{"compound": "V4C3H", "space_group": "R-3m", "method": "DFT-r2SCAN", "enthalpy of formation [eV/atom]": -0.57}
{"compound": "M'-type TaTmO₄", "method": "r2SCAN+rVV10", "bulk modulus K [GPa]": 170}
{"compound": "LiRuO2", "space_group": "C2/m", "method": "DFT-r2SCAN", "enthalpy of formation [eV/atom]": -1.43}
{"compound": "AlGeTe₃", "space_group": "P-31m", "system": "temperature: 600, carriers: electrons, doping: 19", "method": "DFT-r2SCAN", "AMSET electron mobility along the second-best axis at 600 K [cm² V⁻¹ s⁻¹]": 50, "relative contribution of polar optical phonons to electron scattering in the pure crystal at 600 K [%]": 86, "Fröhlich scattering rate for electrons in the pristine material at 600 K [per ps]": 67.2, "μ_e (n = 10¹⁹ cm⁻³, 600 K, AMSET) [cm² V⁻¹ s⁻¹]": 33, "electron conductivity σ_n at 600 K (10¹⁹ electrons/cm³, AMSET) [S/cm]": 53, "AMSET power factor at 600 K and optimal electron doping along the most favourable axis [μW/(cm K²)]": 49.3}
{"compound": "V₃Ba₅O₁₃", "space_group": "P6₃/m", "method": "DFT-r2SCAN", "lowest optic-mode frequency ω_opt,min [cm⁻¹]": 44}
{"compound": "MnTi", "space_group": "Pm-3m", "system": "j: 1.2, double counting: fixed, bands: r2scan, kelvin: 600", "method": "r2SCAN+DMFT at 600 K with J = 1.2 eV and a fixed double counting", "relative resistivity variation (assumed scattering rate 1/τ → 0.1/τ) [%]": 47}
{"compound": "Ti₅Ge₃", "space_group": "P6₃/mcm", "method": "DFT-r2SCAN", "root mean square Fermi velocity [10⁵ m/s]": 2.61, "plasma frequency for light polarized along a [eV]": 2.12, "ω_p,b [eV]": 2.12, "unscreened plasma frequency along c [eV]": 2.91}
{"compound": "CaSbS₂F", "space_group": "P4/nmm", "method": "optB86b-vdW", "magnetic moment [μB per atom]": 0.00}
{"compound": "BaSiTeO₆", "space_group": "P312", "system": "(11-24) slab", "method": "DFT-r2SCAN", "surface energy per unit area [J m⁻²]": 0.93}
{"compound": "Cu₂ThSi₂", "space_group": "I4/mmm", "method": "DFT-r2SCAN", "average volume per atom [Å3/atom]": 16.5}
{"compound": "Ir₃Li", "space_group": "Imm2", "method": "DFT-r2SCAN", "bulk modulus K [GPa]": 267}
{"compound": "In₅Ir", "space_group": "Pmma", "method": "Meep, on r2SCAN", "polarization extinction ratio (PER) of the wire grid at 248 nm [dB]": 21.1, "WGP transmittance at 248 nm [%]": 50}
{"compound": "YSn2", "space_group": "Cmcm", "system": "(131) surface", "method": "DFT-r2SCAN", "surface energy per unit area [J m⁻²]": 0.88}
{"compound": "Sn₂HgAs₂", "space_group": "R-3m", "method": "r2SCAN+rVV10", "average volume per atom [Å3/atom]": 25.4}
{"compound": "rhombohedral LaAlO3", "space_group": "R-3c", "method": "r2SCAN0", "clamped-ion dielectric permittivity ε(∞)": 3.99, "min. optical phonon freq. (Γ point) [cm⁻¹]": 34, "maximum zone-center phonon frequency with LO-TO splitting [cm⁻¹]": 795, "lab value": "electronic permittivity 4.51 (perovskite, single crystal, FTIR reflectivity with factorized TO-LO fit)"}
{"compound": "ZrMg₂Sc₂", "space_group": "I4/mmm", "method": "DFT-r2SCAN", "enthalpy of formation [eV/atom]": -0.04}